DFT results

We ran PBE0@PBE on ordered In₀.₅Ga₀.₅P₀.₅As₀.₅ (#160) ((0001) biaxial strain, ε_∥ = +1.5%, ε_⊥ = 0) (remark: doubtful: a single step from semilocal orbitals may not be sound here) and found that its calculated bandgap energy is 0.66 eV.

We ran PET-OMAD-S (machine-learned potential) on ordered Ga₀.₅Al₀.₅N (#160) (in the InAlN₂ lattice) and found that its K_0 is 87 GPa.

We ran rev-vdW-DF2 on ordered Ga₁.₅Al₀.₅BN₃ (#38) and found that its ΔE_f is -0.24 eV atom⁻¹.

We ran DFT-r2SCAN on TaPtGe (#129) (at 2 gigapascals) and found that its relative change in volume ΔV/V_0 is -1.222 %.

When Cs₃Cl₂Br (#71) is calculated with DFT-PBEsol, the static relative permittivity is 6.1.

When a 2D sheet of CuSnO₂ (ε = +2% along the shortest lattice translation, zero transverse strain) is calculated with PBE+D3(BJ) (remark: doubtful), the average DOS within approximately ±0.2 eV of the Fermi level is 0.251 states/eV per atom.

We ran DFT (LDA) on AgGaS₂ (#187) and found that its ΔE_f is -0.17 eV atom⁻¹. In experiments on AgGaS2 (I-42d), the formation enthalpy is -302.8 kJ/mol (298 K, EMF).

We ran SCAN on ordered NiGe₀.₅Si₀.₅ (#26) and found that its average DOS within approximately ±0.2 eV of the Fermi level is 0.285 states/eV per atom.

We ran DFT-PBE on Ta₂C (#162) and found that its density ρ is 14.82 g/cm3, its average nearest-neighbor distance ⟨d_NN⟩ is 2.187 angstrom, its lattice parameter a is 5.423 angstrom, its lattice constant c is 4.933 angstrom and its mean Ta-site bond distance (CN = 3) is 2.190 angstrom. Experiment gives Ta2C (hexagonal) a density of 15.1 g/cm³ (298 K).

When ordered PbZr₀.₅Ti₀.₅O₃ (#25) (initial symmetry Pmm2) is calculated with MACE-MPA-0 (machine-learned potential) (remark: doubtful: the cell is unstable against strain in DFT), the G_VRH is 24.03 GPa, the Hill Young's modulus E_H is 64.03 GPa, the Poisson's ratio (Voigt–Reuss–Hill average) is 0.332, the longitudinal acoustic velocity (polycrystalline average) is 3.614 km s⁻¹, the aggregate shear-wave velocity V_S is 1.812 km s⁻¹ and the elastic Debye temperature θ_D is 246.8 K. In the lab, PbZr0.5Ti0.5O3 (alloy) shows a shear modulus of 30 GPa (ceramic, sample possibly porous).

We ran PET-MAD-S 1.6 (machine-learned potential) on SrZnF₄ (#123) and found that its mean atomic volume is 13.1 Å^3/atom. As measured, SrZnF4 (I41/a) has a volume of 14.42 Å³/atom (diffraction).

We ran rSCAN on BiSbSe₃ (#160) (at 8 gigapascals) and found that its calculated bandgap energy is 0.00 eV.